xenotime TbPO4 | PBE+D3 | high-frequency dielectric constant ε∞: 3.31
triclinic K2Au2SnS4 (P-1, #2) | vdW-DF2 | calculated direct gap Eg^dir: 1.46 eV
B11 ZrAg (P4/nmm, #129) | vdW-DF3-opt2 | a: 3.469 angstrom | c-axis lattice parameter: 6.563 angstrom [lab value: a = 3.47 Å (TiCu type (B11))]
orthorhombic RhGe (Pnma, #62) | DFT (PBEsol) | mean atomic volume: 15 Å³ per atom [lab value: volume 15.01 Å³/atom (diffraction)]
fluorapatite (Ca5(PO4)3F) | MS2 | mean atomic volume: 12 Å³ per atom [lab value: volume 12.52 Å³/atom (diffraction)]
orthorhombic Mg2Cu (Fddd, #70) | optB88-vdW | mean atomic volume: 18 Å³ per atom [lab value: volume 18.22 Å³/atom (diffraction)]
Sr2Si5N8 (Pmn21), on the r2SCAN structure | HISS | calculated electronic band gap: 5.1 eV [lab value: optical gap 4.68 eV (at an unstated temperature, by diffuse reflection, on a powder)]
orthorhombic MgB4 (Pnma, #62), on the r2SCAN structure | RPA | E_form: -0.2 eV per atom [lab value: formation enthalpy -105.1 kJ/mol, or -0.2179 eV/atom (298 K)]
RbFeMo2O8 (P-3m1) | BLYP (remark: without LO-TO splitting) | highest optical phonon frequency at Γ: 909 1/cm
GaN | MACE-MPA-0 (a learned potential that was trained on PBE), at its own relaxed structure and not DFT's | mean atomic volume: 12 Å³ per atom [lab value: volume 11.52 Å³/atom (diffraction)]
beta-CdTeO3 | HSE06 hybrid DFT | calculated electronic band gap: 3.9 eV [lab value: CdTeO3 (phase not stated): band gap 3.9 eV (direct)]
stannite-type Cu2ZnSnSe4 | r2SCAN meta-GGA | E_form: -0.5 eV per atom [lab value: Cu2ZnSnSe4 (I-4): formation enthalpy -391.91 kJ/mol (298 K, calorimetry from elements)]
Ba2GdNbO6 (I4/m) | HSE06+D3 | spin magnetic moment μS on the gadolinium atom: 6.85 μ_B
monoclinic Ca2AlNbO6 (P2_1/c, #14) | DFT (PBEsol) | a: 5.340 angstrom | lattice parameter b: 5.419 angstrom | c-axis lattice parameter: 9.268 angstrom | angle between the a and c axes: 125.04 ° [lab value: a = 5.378, b = 5.415 Å (X-ray powder diffraction, on the paper's own axes)]
tetragonal YAg2 (I4/mmm, #139) | r2SCANh | E_form: -0.3 eV per atom [lab value: formation enthalpy -79.8 kJ/mol (high-temperature direct synthesis calorimetry)]
inverse spinel MgFe2O4 (Imma, #74) | PBE+D3 (remark: D3 may have made this false) | shear modulus (isotropic average): 70.8 GPa | aggregate Young's modulus: 185 GPa | isotropic Poisson's ratio: 0.309 [lab value: MgFe2O4 (alloy, Fd-3m): shear modulus 80.1 GPa (ultrasonics at 300 MPa)]
Li2TiGeO5 (P4/nmm) | RPBE (remark: of the electrons alone, at long wavelengths) | n: 1.90 | double refraction: 0.128
rock-salt CaSe (Fm-3m, #225) | DFT-LDA | K0: 57 GPa [lab value: bulk modulus 51 GPa (equation of state)]
cubic Cs2AgBiBr6 (Fm-3m, #225) | LAK | calculated direct gap Eg^dir: 2.96 eV [lab value: Cs2AgBiBr6 (Fm-3m): smallest direct gap 2.5 eV (film, optical absorption)]
cubic spinel Ge3N4 | HSE06 hybrid DFT | calculated electronic band gap: 3.5 eV
m-LaNbO4 | DFT (PBE) | E_form: -3.2 eV per atom
orthorhombic SrZrO3 (Pnma, #62) | BLYP | mean atomic volume: 15 Å³ per atom [lab value: volume 13.79 Å³/atom (diffraction)]
AlN | HSE06+D3 | mean atomic volume: 10 Å³ per atom [lab value: volume 10.43 Å³/atom (diffraction)]
cubic Laves phase CePt2 | RPBE | E_form: -1.0 eV per atom
hexagonal Ti5Ge3 (P6_3/mcm, #193) | vdW-DF-cx | E_form: -0.8 eV per atom [lab value: formation enthalpy -558 kJ/mol (give or take 0.052, by the third law with an estimated entropy, at 298 K, by Knudsen effusion mass spectrometry)]
rhombohedral AsI3 (R-3, #148) | r2SCANh | calculated electronic band gap: 3.0 eV [lab value: band gap 2.08 eV (293 K, indirect, optical absorption)]
monoclinic NbSe3 (P2_1/m, #11) | revPBE+D3 | K0: 63 GPa
Cs (Im-3m) | PBE0 (remark: from a calculation that gave no moduli) | elastic tensor component C11: 2.1 GPa | elastic tensor component C12: 1.9 GPa | elastic tensor component C13: 1.9 GPa | elastic tensor component C33: 2.1 GPa | elastic tensor component C44: 0.9 GPa | elastic tensor component C66: 0.9 GPa [lab value: C11 2.47 GPa (bcc, single crystal, 78 K), C12 2.06 GPa (cubic, single crystal, 78 K), C44 1.48 GPa (bcc, single crystal, 78 K)]
Al2W3O12 (Pbcn) | HSE06 hybrid DFT | mean atomic volume: 16 Å³ per atom
columbite-type NiNb2O6 | PBE0 | mean atomic volume: 11 Å³ per atom [lab value: volume 11.09 Å³/atom (diffraction)]
NaCl-type YbP | DFT (PBE) | a: 5.615 angstrom [lab value: a = 5.542 Å (rock salt (NaCl type), single crystal, 300 K, X-ray diffraction)]
BaYb2CuO5 (Pnma) | r2SCAN+U | E_form: -2.8 eV per atom